DFT results

compound, symmetry, theory, volume per atom [Å³/atom], experiment
monoclinic TiMn2O5, "Cc, no. 9", r2SCAN+U, 10.5, -
triclinic FeCoMg2LiS5, "P1, no. 1", r2SCAN, 20.7, -
LaSn3Si3, P-3, r2SCAN, 24.4, -
monoclinic Fe2O5P, "C2/c, no. 15", r2SCAN+U, 11.2, volume = 11.10 Å³/atom (diffraction)
orthorhombic NO2 (nitrogen dioxide), "Pnma, no. 62", rev-vdW-DF2, 12.9, "NO2 (P21/c): volume = 13.54 Å³/atom (228 K, diffraction)"
orthorhombic RhScNiO5, "Pbam, no. 55", r2SCAN+U, 10.4, -
monoclinic CrAlGeSe5, "P21/c, no. 14", r2SCAN+rVV10, 26.0, -
trigonal CaCsCl3F18, "P3, no. 143", r2SCAN, 17.6, -
monoclinic GaAlO3, C2/m, r2SCANh, 9.8, -
tetragonal NbCu2LiS4, "I-4, no. 82", r2SCAN, 21.8, -
trigonal MoScN2, "P3m1, no. 156", r2SCAN, 10.5, -
tetragonal HgAg2GeTe4, "I-4, no. 82", r2SCAN+D4, 31.9, -
monoclinic MoBiO3, "P21/c, no. 14", r2SCAN+rVV10, 14.3, -
tetragonal Ti6C2N, "P42/mnm, no. 136", r2SCAN, 12.8, -
orthorhombic Mn3Y2P4, "Cmc21, no. 36", r2SCAN+rVV10, 19.9, -
Ir2MnSn, Cmmm, r2SCAN, 15.5, -